First-principles data

Boltzmann equation in r2SCAN, with Sn's mass set to 72.6 gives ScTi4Ni4CuSn5 (R3m) (temperature: 300, mass of: Sn, mass: 72.6) an off-diagonal share of the phonon thermal conductivity at 300 K from r2SCAN Boltzmann transport with one atomic species assigned a different mass of 2.54 %, a four-phonon scattering fraction for heat-carrying modes at 300 K from the Boltzmann transport equation with r2SCAN and an altered atomic mass for one element of 3.7 %, a phonon MFP at 50% κL accumulation at 300 K from the r2SCAN BTE with the atomic mass of one element modified of 53.1 nm, a κL along a at 300 K (BTE, r2SCAN, one element's mass modified) of 12.91 W m-1 K-1, a κl,b (300 K, BTE, r2SCAN, mass substitution on one element) of 12.91 W m-1 K-1 and a r²SCAN Boltzmann transport lattice thermal conductivity κ_lat along c at 300 K with an artificial mass for one element of 10.76 W m-1 K-1.
r2SCAN, from the optical spectrum gives Mg2PdCu3 (P63/mmc) a Drude plasma frequency of 6.54 eV.
r2SCAN+rVV10 predicts that AgAuAs2Te2 (Cc) has a density ρ of 7.68 g/cm³ and an E_coh per atom of 3.03 eV atom⁻¹.
hybrid DFT (HSE06) gives K7GeO4(PO4) (P21) a magnetic moment of 0.0 μ_B/atom.
r2SCAN+U gives TiTa2O7 (C2/m) (remark: without LO-TO splitting) a highest Γ-point phonon frequency of 1053 1/cm. When TiTa2O7 (C2/m) is measured, the highest zone-centre phonon is 1019 cm⁻¹ (monoclinic 3x3 shear ReO3 structure, powder, 300 K, Raman scattering).
DFT (r2SCAN) gives LiCa2AlSi2 (P21/m) a magnetic moment of 0.0 μ_B/atom.
perturbation theory (r2SCAN) gives BiGeTe3 (R-3) (temperature: 600, bands: hse06, carriers: holes, doping: 19) an electronic contribution to the dielectric constant as entered in AMSET of 14.9.
Boltzmann equation in r2SCAN gives ZnWN2 (P63/mmc) a proportion of κL due to wave-like phonon tunnelling at 300 K (Boltzmann equation, r2SCAN) of 1.02 %, a κL anisotropy (max/min) at 300 K from the r²SCAN phonon BTE of 3.22, a lattice thermal conductivity along the least conductive direction at 300 K (BTE, r2SCAN) of 6.91 W m-1 K-1, an average phonon broadening relative to mode frequency at 300 K from the BTE with the r2SCAN functional of 1.24 % and a Tr(κL)/3 at 300 K from DFT (r2SCAN) and the Boltzmann transport equation of 17.16 W m-1 K-1.
r2SCAN+U gives calcium metavanadate (C2/m) a bulk modulus of 68 GPa. Experiment gives it a bulk modulus of 49.1 GPa (powder, high-pressure synchrotron X-ray diffraction).
r2SCAN+rVV10 predicts that CsCl-type YMg has a magnetic moment of 0.0 μ_B/atom.
DFT (r2SCAN) gives LuMn4CuBe9As10 (Cm) (temperature: 300) a four-phonon scattering fraction for heat-carrying modes at 300 K from the Boltzmann transport equation with r2SCAN of 11.1 % and a mean free path above which phonons carry half of the heat at 300 K (Boltzmann transport, r²SCAN) of 29.9 nm.
hybrid DFT (HSE06) predicts that LiZrPtGa (F-43m) has a calculated lowest direct bandgap of 2.36 eV and a density ρ of 9.66 g/cm³.